Simulation summary

K2NiF4-type Ca₂SiO₄ in I4/mmm (+2% biaxial strain parallel to (100)) was studied in rigid-ion Morse (force field), where its volume equals 11.2 Å³/atom. As measured, unstrained Ca2SiO4 (P21/c) has a volume of 12.32 Å³/atom (diffraction).
Within r²SCAN, La3Tl3S3TeSe2 in Cm is found to have an energy of formation of -1.66 eV/atom.
Within optPBE-vdW, SrO3 in Aea2 (at 15 GPa) is found to have a volume of 12.4 Å³/atom.
Mo₄NbV in P-3m1 was studied in PET-OMat-S (machine-learned potential), where its energy of formation equals -0.08 eV/atom.